{"compound": "PtTe2", "space_group": "Pnma", "method": "r²SCAN+rVV10", "volume per atom [Å³/atom]": 25.1, "experiment": "PtTe2 (P-3m1): volume = 24.43 Å³/atom (diffraction)"}
{"compound": "Rb3BiSb2O6", "space_group": "P-3m1", "method": "r²SCAN", "volume per atom [Å³/atom]": 20.9}
{"compound": "Pd8Te2Se", "space_group": "C2/m", "method": "r²SCAN", "volume per atom [Å³/atom]": 17.1}
{"compound": "Sr3As14", "space_group": "P2_1/c", "method": "r²SCAN+rVV10", "volume per atom [Å³/atom]": 26.0}
{"compound": "Li3ScBr4Cl2", "space_group": "C2", "method": "r²SCAN", "volume per atom [Å³/atom]": 23.9}
{"compound": "BaPbSnCl6", "space_group": "P4_2nm", "method": "r²SCAN+rVV10", "volume per atom [Å³/atom]": 34.3}
{"compound": "Ba2HfMoO6", "space_group": "I4/mmm", "method": "r²SCAN+U", "volume per atom [Å³/atom]": 14.1}
{"compound": "SrNiSn", "space_group": "P4/nmm", "method": "r²SCAN", "volume per atom [Å³/atom]": 25.1}
{"compound": "PaTe2Br2", "space_group": "C2/m", "method": "r²SCAN+rVV10", "volume per atom [Å³/atom]": 32.6}
{"compound": "Ni5CoS8", "space_group": "F-43m", "method": "r²SCAN", "volume per atom [Å³/atom]": 15.1}
{"compound": "RhIr3", "space_group": "Pm-3m", "method": "r²SCAN", "volume per atom [Å³/atom]": 14.1}
{"compound": "Ca2Ni4SiP3", "space_group": "P4mm", "method": "r²SCAN", "volume per atom [Å³/atom]": 14.3}
{"compound": "C7H7LiO4", "space_group": "P2_1/c", "method": "r²SCAN+rVV10", "volume per atom [Å³/atom]": 9.5}
{"compound": "MnCu3", "space_group": "Pmmn", "method": "r²SCAN", "volume per atom [Å³/atom]": 12.2}
{"compound": "CaLa5In3", "space_group": "P-62m", "method": "r²SCAN", "volume per atom [Å³/atom]": 32.9}
{"compound": "BaPt3Al2", "space_group": "P6/mmm", "method": "r²SCAN", "volume per atom [Å³/atom]": 19.0}
{"compound": "PrPdSi", "space_group": "P2_1/c", "method": "r²SCAN", "volume per atom [Å³/atom]": 21.1}
{"compound": "C9H7N3O", "space_group": "C2/c", "method": "r²SCAN+rVV10", "volume per atom [Å³/atom]": 9.5}
{"compound": "V12Rh3Ir", "space_group": "Pmmm", "method": "r²SCAN", "volume per atom [Å³/atom]": 13.4}
{"compound": "Ca2AlGe2", "space_group": "C2/m", "method": "r²SCAN", "volume per atom [Å³/atom]": 23.0}
{"compound": "Au2Sn", "space_group": "I4/mmm", "method": "r²SCAN", "volume per atom [Å³/atom]": 20.1}
{"compound": "KYCdSe3", "space_group": "Cmcm", "method": "r²SCAN+rVV10", "volume per atom [Å³/atom]": 28.2}
{"compound": "Rb3Bi5Cu2S10", "space_group": "Pnnm", "method": "r²SCAN+rVV10", "volume per atom [Å³/atom]": 26.1, "experiment": "volume = 26.41 Å³/atom (diffraction)"}
{"compound": "MnThI6", "space_group": "P-31m", "method": "r²SCAN+U+rVV10", "volume per atom [Å³/atom]": 42.2}